BNH3F3 (Pbca): theory against experiment

Density: experiment: 1.86 g/cm³ (298 K) | calculated: r²SCAN+rVV10 2.03 g/cm³
Formation energy: experiment: -1353.9 kJ/mol, or -1.754 eV/atom (formation enthalpy, single crystal, 298 K) | calculated: r²SCAN+rVV10 -1.88 eV/atom
Volume: experiment: 9.33 Å³/atom (diffraction) | calculated: r²SCAN+rVV10 8.65 Å³/atom